DFT results

Crystal; Space group; System; Method; Remark; Result; lab value
NaAgGa8; C2/m; -; PBEsol; -; "density 5.968 g/cm³; mean distance to the nearest neighbour 2.677 Å; lattice constant b 4.700 Å; lattice constant c 7.343 Å; β of the conventional cell 101.5 °; mean distance from the Ag site to its 16 nearest neighbours 3.316 Å"; -
trigonal GeSi2C2Sn; P3m1; (0001) in-plane biaxial strain of +2.25%, no out-of-plane cell relaxation; PET-OMat-S (machine-learned potential); -; "energy relative to the unstrained cell 11.84 meV/atom; mean in-plane stress, positive in tension 5.099 GPa"; -
zinc blende AlAs; F-43m; -; HSE06@PBE; -; computed band gap 2.14 eV; band gap = 2.16 eV (approximate)
monoclinic ordered Sn0.5Si0.5O2; Pc; ε_biax = -2% in the (001) plane; PBEsol; -; "energy relative to the unstrained cell 2.498 meV/atom; mean in-plane stress, positive in tension -1.345 GPa"; -
orthorhombic NiGe; Pnma; -; LDA; -; volume 12.7 Å³ per atom; volume = 13.40 Å³/atom (diffraction)
Hf3ZrN2; Amm2; -; PBE; -; computed band gap 0.00 eV; -
hexagonal Ba3BAsO3; P63/mmc; -; MACE-MPA-0 (machine-learned potential); -; energy of formation -2.38 eV per atom; -
tetragonal ordered W0.5Mo0.5O3; P4cc; (001) in-plane biaxial strain of -2.25%, no out-of-plane cell relaxation; PBEsol; doubtful; mean electron mass 0.26 electron masses; -
tetragonal PbGe4S5; I4/mmm; -; PBEsol; -; "density 5.264 g/cm³; mean distance to the nearest neighbour 2.558 Å; lattice constant a 3.886 Å; lattice constant c 27.50 Å; mean distance from the Ge site to its 6 nearest neighbours 2.732 Å"; -
cubic SrSnO3; -; -; LDA; -; bulk modulus 174 GPa; -
tetragonal In2GaAlP4; P-42m; -; PBE; -; "shear modulus (Hill average) 38.71 GPa; Young's modulus (Hill average) 97.82 GPa; elastic constant C11 104.1 GPa; elastic constant C12 51.25 GPa; elastic constant C13 51.36 GPa"; -
TiCl2; Fm-3m; -; PBE; -; net moment 0.67 μB per atom; -
GaSbSe3; -; nanosheet; PBE; -; mean electron mass 0.33 electron masses; -
InCu7O4; C2/m; -; LDA; -; hole mass (harmonic mean over directions) 1.441 m_e; -
tetragonal LaIrPb3; I4mm; -; r2SCAN; -; density of states within about 0.2 eV of the Fermi level 0.343 states/eV per atom; -
rhombohedral HgZnSTe; R3m; -; revPBE+D3(BJ); without LO-TO splitting; top optical phonon 297 cm⁻¹; -